First-principles data

Hf₅Al₂C₃ (space group R3̄m, rhombohedral), ε_biax = -3.6% in the (0001) plane
functional: GGA-PBE
(0001) out-of-plane strain: 1.937 %

Pb6Se5Te (space group P-6m2)
functional: GGA-PBEsol
ΔHf: -0.39 eV atom⁻¹

rock-salt AlP (space group Fm-3m)
functional: optB88-vdW
remark: without LO-TO splitting
top zone-centre optical mode: 191 1/cm
measured: AlP (zincblende, F-43m): zone-centre TO phonon = 54.5 meV

RuFeP₆O₁₈ (space group P1̄, triclinic)
functional: PBE+U
net magnetic moment μ: 0.15 μB/atom

RbKCr₂F₈ (space group Pmmn, orthorhombic)
functional: PBE+U
highest spin moment of any atom: 2.900 μB

GeSi₅ (space group P3m1, trigonal), P = 2 GPa
functional: GGA-PBEsol
computed energy band gap: 0.41 eV

BaSrZr₂O₆ (space group P4/mmm, tetragonal)
functional: LDA
lattice parameter a: 4.112 Å
length of lattice vector c: 8.221 Å
density: 6.015 g cm⁻³
avg. NN distance rNN: 2.216 Å
shortest bond length from Zr to its first coordination sphere: 2.027 Å
maximum distance from Zr to its first-shell neighbors: 2.083 Å

MoRu (space group P6̄m2, hexagonal), ε_biax = -3.6% in the (0001) plane
functional: MACE-MPA-0 (machine-learned potential)
remark: without LO-TO splitting
top zone-centre optical mode: 155 1/cm

PbMgCdSn₂S₅ (space group I4mm, tetragonal)
functional: PET-OMAD-S (machine-learned potential)
min. optical phonon freq. at Γ (imag. as negative): -32.70 1/cm

HfSnO₄ (space group P4̄m2, tetragonal)
functional: r²SCANh
computed energy band gap: 3.29 eV

BiSbTe₃ (space group P2₁/m, monoclinic), ε_biax = +1% in the (001) plane
functional: PBE+D3(BJ)
maximum distance from Te to its first-shell neighbors: 3.234 Å

MgCoO2 (space group P3m1)
functional: rigid-ion Morse (force field)
remark: not the ground state; without LO-TO splitting
top zone-centre optical mode: 609 1/cm

Al₆NP₃Sb₂ (space group P3m1, trigonal)
functional: GGA-PBE
V/N: 21.9 A^3/atom

Al₈Te₂Se₃S₃ (space group Cm, monoclinic), (100) plane strained biaxially by -2.25%, remaining dimensions unchanged
functional: r²SCAN+D3(BJ)
avg. NN distance rNN: 2.399 Å
shortest bond length from Al to its first coordination sphere: 2.321 Å
maximum distance from Al to its first-shell neighbors: 2.598 Å

BaCaHf₂O₆ (space group Amm2, orthorhombic)
functional: vdW-DF-cx
min. optical phonon freq. at Γ (imag. as negative): -86.68 1/cm

Nb₂WMoS₈ (space group Cm, monoclinic), uniaxially strained by -4.5% along [001], zero transverse strain
functional: PBE+D3(BJ)
elastic strain energy: 26.00 meV per atom
longitudinal stress in uniaxial tension (+) or compression (−): -10.46 GPa

BCT-ZnO, P = 1.5 GPa
functional: GGA-PBEsol
min. optical phonon freq. at Γ (imag. as negative): 28.23 1/cm

W₂Nb₂Si₃Ge (space group Pmm2, orthorhombic)
functional: PET-OMAD-S (machine-learned potential)
remark: without LO-TO splitting
top zone-centre optical mode: 433 1/cm

Ga₂ScAlN₄ (space group R3m, rhombohedral)
functional: GGA-PBE
computed energy band gap: 1.30 eV

Y3TaO7 (space group C2221)
functional: r²SCAN
electron band mass: 1.18 m₀

Li₂FeTe₂ (space group P4̄m2, tetragonal), ε_biax = +0.5% in the (001) plane
functional: LDA
remark: not the ground state
density of states within about 0.2 eV of the Fermi energy: 0.974 states/eV per atom
spin polarization near EF: -98.33 %
highest spin moment of any atom: 3.159 μB

PbGe₂SiO₈ (space group C2, monoclinic), uniaxially strained by +1% along [100], zero transverse strain
functional: GGA-PBE
electron band mass: 0.69 m₀

2H-SiC (space group P6₃mc, hexagonal), wurtzite starting geometry
functional: GGA-PBE
remark: doubtful: it includes the strain energy of another functional's geometry
ΔHf: -0.23 eV atom⁻¹
measured: SiC (β, cubic, F-43m): formation enthalpy = -65.3 kJ/mol (298 K)

KFeCl₃ (space group Pnma, orthorhombic)
functional: GGA-PBEsol
lattice parameter a: 8.587 Å
b-axis lattice constant: 3.660 Å
length of lattice vector c: 14.19 Å
density: 2.999 g cm⁻³
avg. NN distance rNN: 2.549 Å
shortest bond length from K to its first coordination sphere: 3.118 Å
measured: a = 8.715, b = 3.845, c = 14.15 Å (diffraction, on the paper's own axes)

zinc-blende SiGe (space group F-43m), at 2 GPa
functional: GGA-PBEsol
relative enthalpy (H − H_wurtzite): -11.58 meV per atom

InFe₂GaO₆ (space group P3̄m1, trigonal)
functional: MACE-MPA-0 (machine-learned potential)
stiffness matrix element C44: 70.08 GPa

In₃O₄Br (space group P4/mmm, tetragonal), P = 4 GPa
functional: GGA-PBEsol
volumetric change: -5.438 %

Nb2O5 (space group Cmmm)
functional: GGA-PBEsol
lattice parameter a: 3.830 Å
b-axis lattice constant: 13.03 Å
length of lattice vector c: 3.855 Å
density: 4.587 g cm⁻³
avg. NN distance rNN: 1.931 Å
shortest bond length from O to its first coordination sphere: 1.899 Å
measured: Nb2O5 (monoclinic): density = 4.6 g/cm³

Mg₃Zn₅O₈ (space group P3m1, trigonal), +3% uniaxial strain parallel to [11̄00]
functional: HSE06@PBE
computed smallest direct gap: 2.848 eV

Ti₆CN₅ (space group C2/m, monoclinic), ε_biax = +1% in the (100) plane
functional: r²SCAN
maximum distance from N to its first-shell neighbors: 2.192 Å
(100) out-of-plane strain: -0.581 %

CdZnSeTe (space group P3m1)
functional: GGA-PBE
remark: doubtful: the gap is so narrow that the bands may be crossed or inverted
computed smallest direct gap: 0.078 eV

SnCO₄ (space group P321, trigonal)
functional: GGA-PBEsol
hole effective mass mh* harmonically averaged over directions: 0.525 m₀